Computed values

## tetragonal HgIn2Te4 in I-42m, #121
r2SCAN results
formation energy: -0.41 eV/atom

## zinc-blende InAs in F-43m
PBEsol results
formation energy: -0.20 eV/atom
experiment: formation enthalpy = -58.6 kJ/mol (298 K)

## orthorhombic HoAu3 in Pmmn, #59
BEEF-vdW, with its ensemble's spread results
formation energy: -0.72 eV/atom

## orthorhombic Pd2Ga in Pnma, #62
r2SCAN+D3 results
formation energy: -0.66 eV/atom
experiment: formation enthalpy = -193 kJ/mol (give or take 0.021, by high-temperature direct synthesis calorimetry)

## CdCl2-type NiI2 in R-3m, #166
r2SCANh results
formation energy: -0.54 eV/atom
experiment: formation enthalpy = -22.4 kcal/mol (298 K)

## tetragonal Ni2B in I4/mcm, #140
PET-OMATPES (a learned potential that was trained on r2SCAN), at its own relaxed structure and not DFT's results
formation energy: -0.29 eV/atom
experiment: formation enthalpy = -63.8 kJ/mol (tetragonal, 298 K)

## cubic NbRh3 in Pm-3m, #221
optB88-vdW results
formation energy: -0.54 eV/atom

## orthorhombic NaSc(SeO3)2 in Pnma, #62
revTPSS results
formation energy: -1.72 eV/atom